Simulation summary

Calculations on Ni2BaAs2 (space group #12) with PBEsol yield a N(E) within ~0.2 eV of EF of 0.697 states/eV per atom. Calculations on BC2N (space group #25) with revPBE (remark: doubtful: it includes the strain energy of another functional's geometry) yield a formation energy of -0.10 eV/atom. Calculations on a 2D sheet of GeSSe (on the lattice of SnSSe) with HSE06@PBE (remark: doubtful) yield a valence band maximum below the vacuum level of 7.12 eV. With r2SCAN, we obtain for NiPdCo2 (space group #65) (remark: doubtful: it includes the strain energy of another functional's geometry) a formation energy of 0.06 eV/atom. Calculations on GaScO3 (space group #12) (-3% uniaxial strain along [100]) with PBEsol yield a CBM effective mass of 0.43 m0. With PBEsol+D3(BJ), we obtain for PbHg3SeTe3 (space group P4/mmm) a calculated E_gap of 0.00 eV. With PBE+D3(BJ), we obtain for ZnHgS2 (space group #156) a C13 of 45.67 GPa, a C33 of 124.1 GPa, a C44 of 18.28 GPa, a νH of 0.352, a vL (polycrystal) of 3.869 km s⁻¹ and a transverse elastic wave velocity in the polycrystal of 1.850 km s⁻¹. With r2SCAN, we obtain for In3GaTe4 (space group I422) (+3% biaxial strain in the (110) plane) a mean atomic volume of 33.6 Å³/atom. Calculations on PbAg2AsI (space group #156) (+0.75% biaxial strain in the (0001) plane) with PBEsol (remark: without LO-TO splitting) yield a highest Γ-point phonon frequency of 193 cm^-1. Calculations on Ti3Zr4HfSi8 (space group #6) (+0.75% biaxial strain in the (001) plane) with PBE yield a N(E) within ~0.4 eV of EF of 0.373 states/eV per atom, an elastic strain energy of 1.697 meV/atom and an average in-plane stress (tensile positive) of 2.189 GPa. With PBEsol, we obtain for TaInLiP3 (space group #40) a calculated density of 4.982 g/cm³, a mean nearest-neighbour distance of 2.445 Å, a lattice parameter a of 4.911 Å, a unit-cell parameter b of 7.164 Å, a lattice parameter c of 14.99 Å and a mean bond length between the In site and its 5 nearest neighbours of 2.643 Å. With HSE06, we obtain for KLaHf2O6 (space group Pmm2) a calculated E_gap of 5.15 eV. Calculations on monoclinic Ga2O3 with WC yield a mean atomic volume of 10.7 Å³/atom. In experiments on it, the volume is 10.44 Å³/atom (273 K, diffraction). Calculations on RbSrLaMoO6 (space group F-43m) with PBE yield a mean atomic volume of 16.0 Å³/atom. With PBE, we obtain for Fe16Mg6P7 (space group #225) a lattice parameter a of 11.18 Å. With PBEsol, we obtain for Tl2Y2S3O (space group Pm) a lattice parameter a of 6.630 Å, a unit-cell parameter b of 3.804 Å, a lattice parameter c of 7.825 Å, a calculated density of 6.142 g/cm³, a mean nearest-neighbour distance of 2.595 Å and a lattice angle β of the conventional cell of 106.8 degrees. With r2SCAN, we obtain for PbSb (space group #191) (on the lattice of SnSb) a N(E) within ~0.2 eV of EF of 0.497 states/eV per atom and an average electron speed at the Fermi level of 14.17 10⁵ m/s. Calculations on Sn9Fe2Sr (space group #191) with PBE yield a formation energy of 0.00 eV/atom. With PBEsol, we obtain for NbTaTiC3 (space group #164) (at 8 GPa) a volumetric change of -2.445 %. Calculations on ZrCo2 (space group Fd-3m) (+1.5% biaxial strain in the (001) plane) with LDA (VWN) yield a N(E) within ~0.2 eV of EF of 1.262 states/eV per atom. With PBEsol, we obtain for ZnMnTe2 (space group #160) (remark: not the ground state; doubtful: it includes the strain energy of another functional's geometry) an energy relative to the Pnnm phase of -78.27 meV/atom. With SCAN, we obtain for a sheet of ZrSnS2Se2 (-3% biaxial strain in its plane) (remark: doubtful) a vacuum work function of 6.04 eV. Calculations on Li2TeO3 (space group #9) with PET-OMat-S (machine-learned potential) yield a mean atomic volume of 13.0 Å³/atom. Measurements on Li2TeO3 (C2/m) find a volume of 27.53 Å³/atom (diffraction). Calculations on NaBiF2Br2 (space group P4mm) with PBE yield a CBM effective mass of 0.33 m0.